Computed values

Within DFT (r2SCAN), a neutral sulfur monovacancy ($\mathrm{V_{S}}$) in tetragonal ordered Sr$_{0.5}$Ca$_{0.5}$S (space group P4/mmm) (S-rich) is found to have a formation energy E$_f$ of 5.3 eV.

Within DFT (r2SCAN), hexagonal NiTi$_{64}$ (space group P-6m2) (no spin) is found to have a ΔH$_f$ of 0.0 eV per atom.

The (10-10) surface of Ta2AuAl3 (space group P63/mmc) was studied in DFT (r2SCAN), where its E$_{surf}$ equals 2.1 J m⁻².

In the lab, ZnP4O11 (P21/c) shows a volume of 12.82 Å³/atom (diffraction). Within DFT (r2SCAN), ZnP4O11 (space group P-1) is found to have a volume per atom of 12 Å^3/atom.

Within evGW0, rhombohedral Sn$_2$Li$_4$Si$_3$O$_{12}$ (space group R-3c) is found to have a calculated bandgap energy of 7.1 eV.

CsSmGeS4 (space group P212121) was studied in DFT (r2SCAN), where its shear elastic modulus equals 13 GPa and its Young's modulus equals 32 GPa.

The (101) facet of defect chalcopyrite Ga$_2$CdTe$_4$ was studied in r²SCAN+rVV10, where its E$_{surf}$ equals 0.5 J m⁻².

Interstitial C in Sr2Pt7Ga12 (space group P-6) was studied in DFT (r2SCAN), where its binding energy of a single interstitial C atom equals -2.27 eV, its relaxation volume of one C interstitial equals 10.8 Å³ and its change in total magnetization of the cell upon insertion of one C atom equals 0.00 Bohr magnetons.